Computed values

| Formula | Space group | System | Theory | Remark | Result | experiment |
|---|---|---|---|---|---|---|
| NiAs-type AlP | - | - | AM05 | doubtful | density of electronic states g(E) within roughly 0.4 eV on either side of the Fermi level 0.199 states/eV per atom | - |
| Rb4BeP2 | - | (11-20) thin film, about 9 Å thick, orientation given in the ordered crystal's axes, with cadmium in place of the outermost beryllium | hybrid DFT (HSE06) | - | CBM depth below vacuum 2.07 eV | - |
| Ta2Nb9 | C2/m | (001) surface, 12.4 Å film | DFT (r2SCAN) | - | work function Φ 3.85 eV | - |
| Cr2Rh3Pt4 | C2/m, no. 12 | - | PET-OMat-S (machine-learned potential) | not the ground state | cell volume per atom 14.4 A^3/atom | - |
| SrRhAs | P63/mmc, no. 194 | Y_Sr defect, substituted fraction x = 1/8 | AM05 | - | density of electronic states g(E) within roughly 0.4 eV on either side of the Fermi level 0.757 states/eV per atom | - |
| (100)-oriented BeCu2Br4 surface | I-42m, no. 121 | 5.6 Å thin film | SCAN+rVV10 | - | CBM depth below vacuum 3.00 eV | - |
| PuRu3C | Pm-3m, no. 221 | Hf_Pu defect, 14.3% Hf substitution | DFT-PBEsol | - | a 4.098 Å; average distance from the dopant site to its 12 nearest neighbors 2.856 Å; relative change in mean atomic volume -0.665 % | - |
| (100)-oriented SrPdAl3 surface | I4mm, no. 107 | 10.8 Å thin film | HSEsol | doubtful | density of electronic states g(E) within roughly 0.2 eV on either side of the Fermi level 0.459 states/eV per atom | - |
| delafossite LaCuO2 | R-3m, no. 166 | Pt_Cu defect, substituted fraction x = 1/8 | optPBE-vdW | - | M_tot per cell 1.001 Bohr magnetons; largest atomic spin magnetic moment 0.600 Bohr magnetons | - |
| Si11C | Pmm2, no. 25 | Sn_Si defect (site 5 of 7), substituted fraction x = 1/44 | hybrid DFT (HSE06) | doubtful: it includes the strain energy of another functional's geometry | energy of substitution 0.96 eV | - |
| PtPdTeSe3 | Pc, no. 7 | neutral V_Se defect (site 1 of 3), 24-atom supercell, elemental reference states | r2SCAN-L | doubtful: it includes the strain energy of another functional's geometry | defect formation energy 1.91 eV | - |
| (110)-oriented half-Heusler MgPdSb surface | F-43m, no. 216 | 11.1 Å thin film | DFT (r2SCAN) | - | density of electronic states g(E) within roughly 0.2 eV on either side of the Fermi level 0.375 states/eV per atom | - |
| Hf2ZrS4Se2 | P3m1 | Br substituting for Se (next to 3 Hf), 1 in 8 | DD-r2SCANH | doubtful | calculated largest energy gap near the Fermi level 1.014 eV; M_tot per cell 0.500 Bohr magnetons; largest atomic spin magnetic moment 0.078 Bohr magnetons | - |
| LiNb3O8 | Cm, no. 8 | Pb_Li defect, substituted fraction x = 1/4 | DFT-PBEsol | - | energy of substitution 3.02 eV | - |
| Mg4La2RhAg | Amm2, no. 38 | K_La defect (13-fold site), substituted fraction x = 1/8 | r2SCAN+SOC | doubtful: it includes the strain energy of another functional's geometry | energy of substitution 1.48 eV | - |
| (101)-oriented Hf5MnSb2 surface | I4/mcm, no. 140 | 7.3 Å thin film | DFT (r2SCAN) | doubtful | calculated band-gap energy 0.00 eV | - |
| Cd5HgSe6 | R3, no. 146 | Bi_Se defect (site 3 of 4), substituted fraction x = 1/12 | DFT (LDA) | doubtful | M_tot per cell 0.001 Bohr magnetons; largest atomic spin magnetic moment 0.000 Bohr magnetons | - |
| (100)-oriented MgAg2SiS4 surface | I-42m, no. 121 | 11.0 Å thin film | DFT (r2SCAN) | - | E_surf 0.75 J/m2 | - |
| NbW5Ga2 | P-4m2 | - | SevenNet-l3i5 (machine-learned potential) | - | cell volume per atom 16.1 A^3/atom | - |
| Co2Hf3Si4 | C2/m, no. 12 | neutral V_Hf defect (13-fold site), 27-atom host supercell | DFT (r2SCAN) | - | mean outward displacement of first-shell atoms from the defect site -0.045 Å; largest atomic shift in the host crystal 0.169 Å | - |
| SrMgZn | P31m, no. 157 | neutral Mg_i defect, 27-atom host supercell | DFT-PBEsol | - | density of electronic states g(E) within roughly 0.4 eV on either side of the Fermi level 0.710 states/eV per atom | - |
| MnWO4 | P-1, no. 2 | - | HISS | - | density of electronic states g(E) within roughly 0.4 eV on either side of the Fermi level 0.001 states/eV per atom; largest atomic spin magnetic moment 4.415 Bohr magnetons | MnWO4 (P2/c): ordered moment 4.6 μB (for Mn, at a low temperature, by neutron powder diffraction, on a polycrystal) |
| BiGaO3 | Pnma | neutral Ga-on-Bi antisite, 40-atom cell, from the pure elements | r2SCAN+SOC | - | defect formation energy -1.21 eV | - |
| B3AlSb3As | Pmm2, no. 25 | - | optPBE-vdW | - | cell volume per atom 20.1 A^3/atom | - |
| Ir4Rh4Ni | I4/mmm, no. 139 | - | PET-OMat-S (machine-learned potential) | - | C44 190.0 GPa; Poisson's ratio from the Hill-averaged bulk and shear moduli 0.261; isotropic aggregate V_P 5.445 km/s; S-wave velocity of the polycrystalline material 3.098 km/s; Debye temperature from elastic constants 426.2 K | - |
| AuCoF6 | P-1 | sheet, 2 layers | hybrid DFT (HSE06) | - | magnetic moment 0.50 μB/atom | - |
| RbBeI3 | C2/m, no. 12 | Te_I defect (3-fold site), substituted fraction x = 1/18 | DFT-PBEsol | - | calculated largest energy gap near the Fermi level 2.748 eV; calculated energy gap between occupied and unoccupied states 0.526 eV | - |
| (11-20)-oriented PtAgCu5Al surface | R3m, no. 160 | 4.2 Å thin film | DFT (r2SCAN) | - | E_surf 1.40 J/m2 | - |
| YRuSn2 | - | (001) film, about 11 Å thick (on the ordered crystal's own axes), with In for the outermost Sn | DFT (r2SCAN) | - | density of electronic states g(E) within roughly 0.2 eV on either side of the Fermi level 0.606 states/eV per atom | - |
| monoclinic WO3 | P21/c, no. 14 | Y_W defect (site 2 of 2), substituted fraction x = 1/8 | DSH | doubtful | calculated largest energy gap near the Fermi level 2.919 eV | undoped WO3 (monoclinic, P21/c): band gap 2.8 eV |
| Li7TaO6 | R3, no. 146 | Sn_Li defect (site 1 of 3), substituted fraction x = 1/14 | DFT-PBEsol | - | M_tot per cell 1 Bohr magnetons; largest atomic spin magnetic moment 0.174 Bohr magnetons | - |
| PtCu3 | Pm-3m, no. 221 | Ag_Pt defect, substituted fraction x = 1/8 | optB88-vdW | doubtful: it includes the strain energy of another functional's geometry | energy of substitution 0.63 eV | - |